DFT results

| formula | space group | case | functional | remark | calculated energy gap [eV] | expt. |
|---|---|---|---|---|---|---|
| zinc-blende CdS | F-43m | - | GW (G0W0 from PBE) | - | 2.18 | band gap 2.41 eV (cubic) |
| gallium(III) nitride | - | - | r2SCAN | - | 2.27 | band gap 3.5 eV (wurtzite, 300 K) |
| C1 O4 Si1 | I4_1md | +2.4% uniaxial strain along [110] | PBEsol+D3 | - | 4.74 | - |
| Mo1 Se3 Te1 W1 | P3m1 | - | HSE06 | - | 1.11 | - |
| Hf1 O6 Sr2 Zr1 | P4/mmm | at 8 GPa | LDA | - | 3.50 | - |
| Ni5 Pt1 | P2/m | +1.5% uniaxial strain along [010] | optB88-vdW | - | 0.00 | - |
| InCuO | P4222 | - | SCAN | - | 0.00 | - |
| Cd1 Se2 Zn1 | P6_3mc | +3% biaxial strain in the (0001) plane, other dimensions held | PBEsol | - | 0.55 | unstrained Cd1 Se2 Zn1 (alloy, F-43m): band gap 2.1 eV (experimental value quoted from Adachi's 2009 compilation) |
| S1 Se5 | P1 | +1% uniaxial strain along [001] | GW (G0W0 from PBE) | - | 1.79 | - |
| Au4PbSiP2As2 | Amm2 | - | PBEsol | - | 0.00 | - |
| N2 Pb1 Si1 | P3m1 | +1% biaxial strain in the (0001) plane, other dimensions held | LDA | - | 0.82 | - |
| Al1 Sb2 Tl1 | P-4m2 | - | PBEsol | - | 0.00 | - |
| S2 Se1 Zn3 | Cm | -1.6% uniaxial strain along [100] | HSE06@PBE | - | 2.87 | - |
| Ge1 Ni1 Ti1 | Pnma | +2.4% biaxial strain in the (010) plane | r2SCAN | - | 0.00 | - |
| titanium orthosilicate | Cmmm | +1.5% uniaxial strain along [001] | HSE06 | - | 2.70 | - |
| Al2 In1 P3 | P3m1 | -3.6% biaxial strain in the (0001) plane | GW (G0W0 from PBE) | - | 1.41 | - |
| In3GaS4 | - | sheet, +0.5% biaxial strain in its plane | r2SCAN | - | 2.34 | - |
| Bi2 Ge2 Te5 | Cm | +1.5% uniaxial strain along [100] | HSE06@PBE | - | 0.45 | - |
| Al1 Ga2 In1 O6 | R3 | -0.5% biaxial strain in the (0001) plane | PBE0@PBE | - | 4.80 | - |
| Al2 N1 P1 | P3m1 | - | PBE0 | - | 0.86 | - |
| Ge1 Si1 | Pmma | +1.8% shear strain between [010] and [100] | mBJ | - | 0.92 | Si0.5Ge0.5 (alloy, amorphous): optical gap 1.45 eV (film, hydrogenated a-Si,Ge:H, about 50 at.% Ge, glow discharge, Tauc plot) |
| HfTiO4 | P-4m2 | - | GW (G0W0 from PBE) | - | 3.96 | HfTiO4 (orthorhombic, Pbcn): optical gap 3.42 eV (film, annealed, indirect allowed transition, XPS Hf:Ti 0.38:0.62, optical absorption) |
| Mn6ZnGe | P4/mmm | - | PBE | not the ground state | 0.00 | - |
| Ge3 Si2 | R3m | - | PBE | - | 0.45 | Si0.4Ge0.6 (alloy, amorphous): optical gap 1.53 eV (film, hydrogenated (about 10 at.% H), E04 gap (absorption 10^4 cm-1), photothermal deflection spectroscopy) |